1. Ru₂Ge₃ in P-4c2, Ge-site Mo (Mo_Ge) (5-fold site), 4.17% Mo doping: DFT-r2SCAN a 5.744 angstrom, lattice parameter c 9.314 angstrom, mean distance between the dopant and its 2 nearest neighbours 2.490 angstrom, relative change in volume per atom 0.684 %
2. HfSc₅N₆ in C2/m: DFT-r2SCAN a 5.512 angstrom, b-axis lattice constant 9.541 angstrom, lattice parameter c 5.510 angstrom, ρ 5.924 g/cm^3, average distance from each atom to its closest neighbor 2.233 angstrom, β (conventional cell) 109.5 deg
3. UFe2Si2 in I4/mmm: DFT-PBEsol a 3.904 angstrom, lattice parameter c 9.152 angstrom, ρ 9.666 g/cm^3, average distance from each atom to its closest neighbor 2.393 angstrom, shortest nearest-neighbor distance 2.239 angstrom; vs experiment: a = 3.945 Å
4. SnAg₃La₄ in I4/mmm, Sn-site Al (Al_Sn), 1 in every 4 substituted: DFT-r2SCAN a 5.434 angstrom, lattice parameter c 15.47 angstrom, mean distance between the dopant and its 8 nearest neighbours 3.300 angstrom, relative change in volume per atom -0.660 %
5. Hf₂Ge in I4/mcm, Hf-site Pd (Pd_Hf), 1 in every 16 substituted: DFT-r2SCAN a 6.550 angstrom, lattice parameter c 5.316 angstrom, mean distance between the dopant and its 15 nearest neighbours 3.194 angstrom, relative change in volume per atom -0.963 %
6. IrLa₂Ca in R3m, La-site Gd (Gd_La) (site 1 of 2), 1 in every 14 substituted: DFT-PBEsol a 4.149 angstrom, lattice parameter c 28.45 angstrom, mean distance between the dopant and its 3 nearest neighbours 2.779 angstrom, relative change in volume per atom -0.697 %
7. Au₆PdBa₂Si in R-3m: DFT-r2SCAN a 6.664 angstrom, lattice parameter c 18.80 angstrom, ρ 10.96 g/cm^3, average distance from each atom to its closest neighbor 2.669 angstrom, shortest nearest-neighbor distance 2.426 angstrom
8. Sc₄Y₃N₇ in I4mm, N-site O (O_N) (site 7 of 7), 14.3% O doping: DFT-r2SCAN a 3.303 angstrom, lattice parameter c 32.83 angstrom, mean distance between the dopant and its 6 nearest neighbours 2.382 angstrom, relative change in volume per atom -0.832 %
9. Mo5S3Se7 in Cm: r²SCAN+D3(BJ) a 15.97 angstrom, b-axis lattice constant 3.264 angstrom, lattice parameter c 11.35 angstrom
10. α-V₂O₅, vanadium-site Cu (Cu_V), 1 in every 8 substituted: DFT-r2SCAN a 3.545 angstrom, b-axis lattice constant 11.45 angstrom, lattice parameter c 4.417 angstrom, mean distance between the dopant and its 5 nearest neighbours 1.860 angstrom, relative change in volume per atom 0.563 %
11. NbNi3Se4 in P-43m, Pt substituting for Ni, 1 in 12: DFT-r2SCAN a 5.539 angstrom, mean distance between the dopant and its 4 nearest neighbours 2.537 angstrom, relative change in volume per atom 1.139 %
12. Ga₆Co₅ in Immm: DFT-r2SCAN a 4.016 angstrom, b-axis lattice constant 5.578 angstrom, lattice parameter c 12.04 angstrom, ρ 8.781 g/cm^3, average distance from each atom to its closest neighbor 2.432 angstrom, shortest nearest-neighbor distance 2.420 angstrom
13. Ag₂PdPt₅ in Fmmm: DFT-r2SCAN a 5.527 angstrom, b-axis lattice constant 5.528 angstrom, lattice parameter c 16.45 angstrom, ρ 17.15 g/cm^3, average distance from each atom to its closest neighbor 2.763 angstrom, average distance from Pd to its 12 nearest neighbors 2.775 angstrom
14. AuZn₄P₇ in P1, long dopant–dopant distance: DFT-r2SCAN a 7.240 angstrom, b-axis lattice constant 7.897 angstrom, lattice parameter c 8.861 angstrom, minimum distance between the two gold atoms 4.058 angstrom
15. α-Si3N4 in P31c, Re substituting for Si (site 1 of 2), 1 in 12: DFT-HSE06 a 7.784 angstrom, lattice parameter c 5.697 angstrom, mean distance between the dopant and its 4 nearest neighbours 1.948 angstrom, relative change in volume per atom 3.063 %
16. Zn₃Ca₂Sr₂ in R-3m: DFT-r2SCAN a 5.258 angstrom, lattice parameter c 26.87 angstrom